Compound  Symmetry  System  Theory  Mean atomic volume [A^3/atom]  lab value
In2AsSb  P3m1  at 3 GPa  DFT-r2SCAN  30.2  -
Ti3P-type Ta3Si  -  +0.8% uniaxial strain along [001]  PET-OMAD-S (machine-learned potential)  16.6  -
Ag1 La1 O1 S1  P4/nmm  -  DFT-PBE  19.0  volume = 18.53 Å³/atom (diffraction)
HgZnO2  P3m1  -  vdW-DF-C09  14.3  -
Fe4CoPt5  P4/mmm  -  EAM (force field)  12.8  -
Bi3 Sb2 Te5  R-3m  -  PET-OMAD-S (machine-learned potential)  31.1  -
scheelite-type AgReO4  -  +2.4% biaxial strain in the (100) plane  WC  13.8  unstrained AgReO4 (I41/a): volume = 14.18 Å³/atom (297 K, diffraction)
BaSrTi2O6  R3m  -  DFT-PBEsol  12.3  -
ordered Hf0.5Zr0.25Ti0.25O2  Pmm2  at 1.5 GPa  PET-OMAD-S+D3(BJ) (machine-learned potential)  10.4  -
Fe1 Ni3  C2/m  -  revPBE  11.4  Fe1 Ni3 (Pm-3m): volume = 11.14 Å³/atom (diffraction)
MnHfO3  R3c  -  DFT-PBE  12.1  -
Br1 Cs1 F2 Tl1  Imm2  -  PET-MAD-S 1.6 (machine-learned potential)  27.8  -
ordered Ta0.5Nb0.5WSi4  Cmmm  Cmmm order with 50% unlike pairs  PET-OMAD-S (machine-learned potential)  13.9  -
C3 Ge1 Si6  Cm  +2% biaxial strain in the (001) plane  GFN1-xTB (tight binding)  15.8  -
β-SnSe  Cmcm  -3% uniaxial strain along [100]  rev-vdW-DF2  26.5  unstrained SnSe (Fm-3m): volume = 27.27 Å³/atom (diffraction)
Al4 Cu1 Pt1  Cmmm  at 9 GPa  DFT-r2SCAN  15.7  -
D019 Ti3Al  -  -  DFT (LDA)  15.6  volume = 16.72 Å³/atom (300 K, diffraction)
B2 RuAl  -  +1.5% biaxial strain in the (111) plane  AM05  13.4  unstrained RuAl (Pm-3m): volume = 13.39 Å³/atom (diffraction)
B2 AgY  -  -  DFT-PBEsol  23.0  volume = 23.52 Å³/atom (diffraction)
ordered Ge0.125Si0.875  Amm2  -  DFT (LDA)  20.0  -
Hf1 N3 Ti1 V1  P-3m1  P-3m1 order with 33% unlike pairs  DFT-r2SCAN  10.0  -
Br1 Cs2 F1  R-3m  -  vdW-DF-cx  34.9  -
ordered SrZr0.5Ti0.5O3  Pmm2  -  SevenNet-l3i5+D3(BJ) (machine-learned potential)  13.5  -
C1 In2 S1  P3m1  +1% biaxial strain in the (0001) plane  r²SCAN+D3(BJ)  21.0  -
Ba3 O5 Ti1  I4/mcm  -  rigid-ion Morse (force field)  18.0  -
Li1 Mg1 Sn1  P6_3/mmc  -  DFT-PBEsol  21.5  -
coesite (SiO2)  C2/c  -  DFT-r2SCAN  11.5  volume = 11.38 Å³/atom (diffraction)
ordered Cd0.5Zn0.5S  P3m1  +1.5% biaxial strain in the (0001) plane  DFT-PBE  23.5  -
C1 Si3  P-4m2  -  DFT-PBEsol  14.6  -
Pt3PdGeSi3  Pm  -  DFT-PBE  15.8  -
ZrGe3O8  Pmmm  -  rigid-ion Morse (force field)  10.3  -
ScAlO3  R3c  -  DFT-PBE  10.1  ScAlO3 (Pnma): volume = 9.30 Å³/atom (293 K, diffraction)